Simulation summary

Ba2MgS2I2 (I4/mmm), (100) surface, 9.9 Å film by r²SCAN+rVV10+SOC → ionisation energy 5.25 eV
CsSrCl₃ (cesium strontium chloride) (P4/mbm), (100)-oriented surface, thickness t = 15.5 Å by MS1 → γ_surf 0.24 J/m2
NaMg₂AlS₄ (I4̄2m) by OFR2 → computed energy band gap 3.48 eV
Fe₅Ga(100) surface (C2/m), thickness t = 13.8 Å by GGA-PBEsol → net magnetization 1.91 μB per atom
LaRh2B2N (I4/mmm), neutral La vacancy, 30-atom cell by HSE06 hybrid DFT → density of electronic states g(E) within roughly 0.4 eV on either side of the Fermi level 0.148 states/eV per atom
TaNiAl6 (C2) by EAM (force field) → maximum zone-centre vibrational frequency of the computational cell 307.1 cm^-1
Ca₂ZnN₂ (I4/mmm) by r2SCAN meta-GGA → ΔE_f -0.89 eV/atom; vs measured: formation enthalpy = -378.9 kJ/mol (powder, high-temperature oxide melt drop solution calorimetry)
RbLiGeF₆ (P312) by DFT-LDA → elastic stiffness coefficient c33 60.10 GPa, elastic stiffness coefficient c44 21.44 GPa, isotropic Poisson ratio (VRH) 0.312, longitudinal wave velocity of the polycrystalline aggregate 4.130 km s⁻¹, transverse acoustic velocity v_T in polycrystalline form 2.160 km s⁻¹, Debye characteristic temperature from elastic data 294.6 K
TiCoSi (P6̄2m), Hf substituting for Ti, sublattice concentration 1/9 by HSE06 hybrid DFT (remark: doubtful: it includes the strain energy of another functional's geometry) → substitutional energy 0.17 eV
La₃Ga₃Ge(010) surface (Imm2), thickness t = 11.1 Å by r2SCAN meta-GGA → work function Φ 3.45 eV
NaLuSe₂ (R3̄m) by r²SCAN+SOC → ΔE_f -1.93 eV/atom
GeS₂ (germanium(IV) sulfide) (I4̄2d), Cd substituting for Ge, sublattice concentration 1/10 by AM05 (remark: doubtful: it includes the strain energy of another functional's geometry) → substitutional energy 2.13 eV
NiAg2Zn5 (I4/mmm), (100) surface, 6.0 Å film by GGA-PBEsol → γ_surf 1.27 J/m2
Ti₂Cu₃Al(101̄0) surface (P6₃/mmc), thickness t = 12.8 Å by r²SCAN+D3(BJ) → work function Φ 3.96 eV
CaCu₄Zn₄(101) surface (I4/m), thickness t = 11.4 Å by HSE03 → work function Φ 4.04 eV
ordered Ta₀.₇₅Nb₀.₂₅Mo (P4/mmm), Hf substituting for Nb, sublattice concentration 1/4 by HSE06 hybrid DFT → substitutional energy 0.67 eV
NbNi2Al (P4/mmm), (110) surface, 13.7 Å film by r²SCAN+rVV10 → density of electronic states g(E) within roughly 0.2 eV on either side of the Fermi level 0.582 states/eV per atom
Sc₄BBrCl₄(010) surface (C2/m), thickness t = 3.6 Å by HSE06 hybrid DFT → E_vac − E_CBM 2.42 eV
TaMnCo₂(110) surface (Fm3̄m), thickness t = 8.3 Å by HSE06 hybrid DFT → computed energy band gap 0.00 eV
RuNiSi, slab model of the (001) surface, ca. 10 Å thick, in the ordered crystal's own setting, outermost Ni sites occupied by Pd by HISS → computed energy band gap 0.00 eV
NaCd₂InS₄ (Cm) by r2SCAN meta-GGA → incompressibility 48 GPa
hollandite KCr₄O₈ by r2SCAN meta-GGA → density of electronic states g(E) within roughly 0.4 eV on either side of the Fermi level 0.289 states/eV per atom, spin polarization P close to the Fermi level 100 %, maximum site-projected spin moment 2.071 μB
Al2Si2O7 (P21/c), (010) surface, 4.7 Å film by HSE06 hybrid DFT → average nearest-neighbour interatomic distance 1.683 Å, slab thickness d between the centres of the outermost atoms 3.676 Å, shortest interatomic distance d_min 1.632 Å
VAu (P4/nmm), neutral vacancy on the vanadium sublattice, 32-atom simulation cell, V-rich chemical potentials by r2SCAN meta-GGA → ΔE_f 1.32 eV
PuH₃ (plutonium trihydride) (P3̄m1), Y substituting for Pu, sublattice concentration 1/12 by GGA-PBEsol → density of electronic states g(E) within roughly 0.4 eV on either side of the Fermi level 1.045 states/eV per atom, spin polarization P close to the Fermi level 7.95 %, net spin magnetisation per cell 5.025 μB, maximum site-projected spin moment 3.981 μB
RuPd₅GeSi₂(110) surface (Amm2), thickness t = 6.9 Å by HSE06 hybrid DFT (remark: doubtful: it includes the strain energy of another functional's geometry) → γ_surf 1.55 J/m2
La₂OSe₂(110) surface (Cmc2₁), thickness t = 16.1 Å by GGA-PBEsol → computed E_g (direct) 1.562 eV
Rb₂CaCl₂I₂(100) surface (I4/mmm), thickness t = 10.6 Å by r2SCAN meta-GGA → γ_surf 0.21 J/m2
Ta₈Ag (I4/mmm) by GGA-PBEsol → wavenumber of the lowest-lying optical phonon at the Brillouin zone centre (negative if imaginary) 82.56 cm^-1
Zr₂NiCu(010) surface (P2₁/m), thickness t = 6.2 Å by r2SCAN meta-GGA → density of electronic states g(E) within roughly 0.2 eV on either side of the Fermi level 0.993 states/eV per atom
Sn₃Se₄(001) surface (C2/m), thickness t = 18.6 Å by r2SCAN meta-GGA → density of electronic states g(E) within roughly 0.2 eV on either side of the Fermi level 0.364 states/eV per atom
CrPd₃Cu₃ (P6₃/m) by GGA-PBEsol (remark: not the ground state) → incompressibility 172 GPa